First-principles data

When AgCuAl (010) (#11) (8.8 Å thick layer) is calculated with PBEsol (remark: doubtful), the DOS within ~0.2 eV of EF is 0.334 states/eV per atom. When Ba3CrN3 (0001) (#176) (5.4 Å thick layer) is calculated with HSE06 (remark: doubtful: this k-mesh is coarse for a metal), the electron affinity (EA) is 1.55 eV. We ran HSE12s+SOC on a (110)-oriented film of BaSr2Zn (around 8 Å in thickness, indices relative to the ordered structure's axes, outermost Ba exchanged for K) and found that its DOS within ~0.2 eV of EF is 1.018 states/eV per atom. We ran PBEsol on the Si_In defect in Sc4InC2S (#187) (1 out of 4) and found that its DOS within ~0.4 eV of EF is 0.353 states/eV per atom. When Ni2CuAl4 (11-20) (#160) (5.5 Å thick layer) is calculated with PBEsol, the electron work function is 4.42 eV. We ran LAK on YNbO4 (#141) and found that its electron effective mass m* is 1.00 m0. When Mn3Fe3Ni4 (110) (#123) (6.9 Å thick layer) is calculated with r2SCAN, the net spin moment is 2.23 μB/atom. When the Ba_Cs defect in Cs2NaCeCl6 (#225) (1 out of 8) is calculated with HSE06 (remark: doubtful), the computed largest Eg near the Fermi energy is 4.169 eV. Experiment gives Cs2NaCeCl6 (Fm-3m) an optical gap of 3.52 eV (nanostructure, UV-vis absorption). When the P_N defect (next to 2 Fe) in Ac2FeN3 (#71) (1 out of 18) is calculated with M08-HX (remark: doubtful: the moment doesn't fit the electron count, so bands are partly filled on this k-mesh), the computed largest Eg near the Fermi energy is 1.411 eV, the computed HOMO-LUMO gap is 0.000 eV, the net spin magnetic moment per cell is 1 μ_B and the largest local spin magnetic moment μ_spin is 3.660 μ_B. When TiZn3 (0001) (#194) (6.4 Å thick layer) is calculated with HSE06, the computed energy gap is 0.00 eV. When Ba2PrSbO6 (R-3) is calculated with PBEsol, the lattice parameter a is 6.054 Å and the unit-cell edge length c is 14.68 Å. We ran r2SCAN+SOC on the C_i^0 defect in SrAu2Ga2 (#129) (30 atoms per supercell) and found that its DOS within ~0.4 eV of EF is 0.371 states/eV per atom. We ran HISS on La3RhIn4 (#229) and found that its DOS within ~0.4 eV of EF is 0.804 states/eV per atom. We ran r2SCAN on CrNi3S4 (#215) and found that its lattice parameter a is 5.172 Å, its calculated density is 4.276 g cm⁻³, its mean distance to the closest neighbouring atom is 2.179 Å and its mean nearest-neighbour (NN) distance of nickel for a coordination number of 4 is 2.214 Å. We ran PBEsol on YRh2Ga2 (#129) (remark: without LO-TO splitting) and found that its top zone-centre optical mode is 272 1/cm. When the (100) surface of InP (P42/mnm) (17.9 Å film) is calculated with OFR2, the electron affinity (EA) is 4.12 eV. Measurements on InP (F-43m) find an electron affinity of 4.3 eV ((100) face, cleaned and annealed surface, UV photoemission). When the Va_Zr^0 defect in ZrMoS2Te2 (#156) (24 atoms per supercell) is calculated with r2SCAN, the DOS within ~0.4 eV of EF is 0.250 states/eV per atom. When the (110) surface of ScHfN2 (P4/mmm) (11.2 Å film) is calculated with HSE06 (remark: doubtful: it includes the strain energy of another functional's geometry), the specific surface energy is 1.59 J/m2. We ran HSE06 on K5CuBi2 (#166) and found that its formation energy from the elements is -0.38 eV per atom. We ran r2SCAN on the Zn_Sn defect in Ba4CaAl5Sn (#187) (1 out of 4) and found that its DOS within ~0.4 eV of EF is 0.382 states/eV per atom. We ran r2SCAN on the Va_Ca^0 defect in Ca2Ni4ZnP3 (#115) (30 atoms per supercell) and found that its DOS within ~0.4 eV of EF is 0.511 states/eV per atom. When the Pb_Ta defect in HfZrTaSi6 (#3) (1 out of 4) is calculated with r2SCAN+SOC, the DOS within ~0.4 eV of EF is 0.295 states/eV per atom. When the (100) surface of LaRuNiGa2 (P4/nmm) (8.7 Å film) is calculated with PBEsol (remark: doubtful), the DOS within ~0.2 eV of EF is 0.650 states/eV per atom. We ran PBEsol on NaClF2 (10-10) (#166) (5.4 Å thick layer) and found that its specific surface energy is 0.30 J/m2. When TaZn8 (100) (#139) (8.2 Å thick layer) is calculated with HSE06, the electron work function is 4.11 eV. We ran HSE06+D3(BJ) on the Te_Ti^0 defect in TiTe2 (#166) (Ti-rich environment, 36 atoms per supercell) (remark: doubtful: it includes the strain energy of another functional's geometry) and found that its E_form is 4.35 eV. When the Pt_Ir defect in Cs3IrO4 (#139) (1 out of 4) is calculated with HSE06 (remark: doubtful: it includes the strain energy of another functional's geometry), the energy of substitution is 1.36 eV. When Ir substituting for Ge in α-cristobalite GeO2 (P41212) (1 in 8) is calculated with PBEsol, the net spin magnetic moment per cell is 0.999 μ_B and the largest local spin magnetic moment μ_spin is 0.606 μ_B. We ran r2SCAN on the La_Al^0 defect (5-fold site) in La2Pt4Al3Si (#115) (30 atoms per supercell) and found that its average outward breathing displacement of the defect's nearest neighbours is 0.248 Å and its largest displacement magnitude among host-lattice atoms is 0.321 Å. We ran r2SCAN+rVV10 on CsInVCl6 (11-20) (#149) (9.8 Å thick layer) (remark: not the ground state; doubtful: the cell's symmetry or starting geometry may have kept it from a lower structure) and found that its net spin moment is 0.26 μB/atom. We ran MVS on Ti3Ir2NiSi3 (P-62m) and found that its DOS within ~0.4 eV of EF is 0.663 states/eV per atom. When Ge substituting for Si in V5RuSi2 (P-4m2) (1 in 8) is calculated with MS1 (remark: doubtful: it includes the strain energy of another functional's geometry), the energy of substitution is 0.21 eV.